Formula  Symmetry  Case  Theory  Remark  Result  observed
rhombohedral CdSc4Sb4Se  R3m, No. 160  -  DFT (LDA)  doubtful: it includes the strain energy of another functional's geometry  formation energy -0.4 eV per atom  -
Ti2Co4Al3  P-3m1  -  r²SCAN+rVV10  -  cell volume per atom 13 Å3/atom  -
stannite Cu2CdGeSe4  I-42m  -1.5% biaxial strain in the (100) plane  PBEsol+D3(BJ)  -  strain energy E_s 1.492 meV atom⁻¹; direction-averaged in-plane stress σ_ip (positive for tension) -0.824 GPa  -
RhCu3Ag2  Amm2  -  DFT-r2SCAN  -  cell volume per atom 14 Å3/atom  -
tetragonal SrPbCr2O8  I-4m2, No. 119  cell parameters taken from SrCaCr2O8  DFT-PBEsol  -  elastic stiffness constant C11 157.6 GPa; elastic stiffness constant C12 35.42 GPa; elastic stiffness constant C13 59.06 GPa; elastic stiffness constant C33 232.5 GPa; elastic stiffness constant C44 19.51 GPa  -
Fe3CoNi12  P4/mmm  -  DFT-HSE06  -  near-Fermi-level density of states (DOS, window half-width ≈ 0.4 eV) 0.212 states/eV per atom; spin polarization P close to the Fermi level -10.49 %; largest local spin magnetic moment μ_spin 3.530 μB  -
MgLuPd4In2  R-3m  +1.5% uniaxial strain along [0001]  LDA (VWN)  -  near-Fermi-level density of states (DOS, window half-width ≈ 0.2 eV) 0.383 states/eV per atom  -
NaLiGeTeO6  R3  -2% biaxial strain in the (0001) plane  DFT-PBEsol  -  strain energy E_s 10.20 meV atom⁻¹; direction-averaged in-plane stress σ_ip (positive for tension) -6.793 GPa  -
AgRu2Al3In  Amm2  +3.6% biaxial strain in the (001) plane, other dimensions held  DFT-r2SCAN  -  near-Fermi-level density of states (DOS, window half-width ≈ 0.4 eV) 0.403 states/eV per atom; strain energy E_s 35.74 meV atom⁻¹; direction-averaged in-plane stress σ_ip (positive for tension) 9.454 GPa  -
trigonal ordered Ga0.5In0.5As0.75Sb0.25  P3m1, No. 156  -  HISS  -  isotropic shear modulus μ (Hill approximation) 37.69 GPa; Young's modulus E in the Hill approximation 94.80 GPa; elastic stiffness constant C11 118.4 GPa; elastic stiffness constant C12 42.73 GPa; elastic stiffness constant C13 30.55 GPa; elastic stiffness constant C33 142.4 GPa  -
tetragonal Zr5In2Ge  I4/mmm, No. 139  cell parameters taken from Zr5In2Sn  TM  -  near-Fermi-level density of states (DOS, window half-width ≈ 0.2 eV) 0.898 states/eV per atom  -
tetragonal Rh4NiAuZn6  I4/mmm, No. 139  -  DFT-PBEsol  -  cell volume per atom 13 Å3/atom  -
Al3NiRu  P3m1  -  DFT-HSE06  -  minimum optical phonon frequency ω_min at the Γ point (imaginary modes negative) 191.3 cm⁻¹  -
VPd3  P63/mmc  -0.75% biaxial strain in the (0001) plane  rVV10  -  cell volume per atom 15 Å3/atom  unstrained VPd3 (I4/mmm): volume = 14.34 Å³/atom (diffraction)
triclinic C16H12N8Se2  P-1, No. 2  3 GPa  SOGGA  doubtful  effective mass of electrons 4.73 m₀  -
monoclinic K2Ge2Se5  P21/c, No. 14  -  DFT-HSE06  doubtful  hole effective mass (harmonic mean over directions) 2.607 m₀  -
orthorhombic ordered Hf0.5Ti0.5N  Pmmn, No. 59  -  PET-OMat-S (machine-learned potential)  without LO-TO splitting  ω_max(Γ) 556 cm⁻¹  -
In5PBi4  I-4  at 3 GPa  PET-OMat-S (machine-learned potential)  -  cell volume per atom 34 Å3/atom  -
orthorhombic HgGeTe  Pmn21, No. 31  cell parameters taken from HgGeSe  DFT-HSE06  -  calculated bandgap 0.0 eV  -
Ag2AlBO4  I-4  -  SevenNet-l3i5 (machine-learned potential)  -  isotropic shear modulus μ (Hill approximation) 40.84 GPa; Young's modulus E in the Hill approximation 112.1 GPa; elastic stiffness constant C11 215.6 GPa; elastic stiffness constant C12 105.7 GPa; elastic stiffness constant C13 127.2 GPa; elastic stiffness constant C33 174.6 GPa  -
rhombohedral KIrSe2  R-3m, No. 166  cell parameters taken from KIrS2  LMBJ  -  hole effective mass (harmonic mean over directions) 0.808 m₀  -
monoclinic PbPtO4  P2/m, No. 10  -  WC  -  isotropic shear modulus μ (Hill approximation) 46.26 GPa; Young's modulus E in the Hill approximation 123.8 GPa; VRH Poisson's ratio 0.338; speed of sound (longitudinal, polycrystalline) 4.267 km s⁻¹; transverse elastic wave velocity in the polycrystal 2.112 km s⁻¹; elastic-constant Debye temperature T_D 304.6 K  -
triclinic ZrS2I2  P-1, No. 2  ε_biax = +1.5% in the (001) plane  HSE06+D3  -  lattice constant a 7.277 Å; cell parameter along the b axis 7.294 Å; cell length c 8.024 Å; volumetric mass density 4.185 g cm⁻³; ⟨d_NN⟩ 2.518 Å; shortest Zr nearest-neighbour distance 2.583 Å  -
orthorhombic SiS2  Ibam  -  LDA (VWN)  -  calculated bandgap 2.7 eV  -
tetragonal Y2RePt3Si4  P-4m2, No. 115  -  DFT-HSE06  -  cell volume per atom 17 Å3/atom  -
tetragonal Al4MnCu  P4/mmm, No. 123  -  PET-OMat-S (machine-learned potential)  -  elastic stiffness constant C44 105.3 GPa; VRH Poisson's ratio 0.282  -
Fe2ZrGe2  I4/mmm  -  PET-OMat-S (machine-learned potential)  -  isotropic shear modulus μ (Hill approximation) 50.80 GPa; Young's modulus E in the Hill approximation 137.3 GPa; elastic stiffness constant C11 222.2 GPa; elastic stiffness constant C12 101.7 GPa; elastic stiffness constant C13 138.3 GPa; elastic stiffness constant C33 181.4 GPa  -
tetragonal ordered Mg0.5Cd0.25Hg0.25Te  I-4, No. 82  ε_biax = -3% in the (001) plane  GLLB-SC  -  effective mass of electrons 0.16 m₀  -
KTlO  C2/m  -3.6% uniaxial strain along [010], other dimensions held  DFT-PBEsol  -  static dielectric constant ε_0 10  -
RuPtPdSi3  P4mm  -  MACE-MPA-0 (machine-learned potential)  doubtful: it relaxed to a cell whose proportions differ from the given one's by over 8%  formation energy -0.4 eV per atom  -
V2TeSe6  P-31m  on the lattice of Sn2TeSe6  DFT (LDA)  -  calculated bandgap 0.0 eV  -
rhombohedral BiSb3Se3  R-3m, No. 166  -  optB88-vdW  -  near-Fermi-level density of states (DOS, window half-width ≈ 0.4 eV) 0.100 states/eV per atom  -